ordered In2Se1.5S1.5 in P3m1, No. 156; HSE06; calculated least direct gap: 1.37 eV
Li2CaGeO4 in I-42m; r2SCAN; volume: 11 Å³/atom [measured: volume 10.89 Å³/atom (diffraction)]
Zr3MoN4 in Pm-3m, No. 221; r2SCAN; volume: 12 Å³/atom
Cs2TiTe3 in C2/m, No. 12; r2SCAN+rVV10; mean surface energy of the equilibrium shape: 0.20 J/m²; share of the equilibrium shape on its main form of face: 36 %; flatness of the equilibrium shape: 1.12; elongation of the equilibrium shape: 1.34; sphericity of the equilibrium shape: 0.89; formation energy of a 5 nm particle: -1.053 eV per atom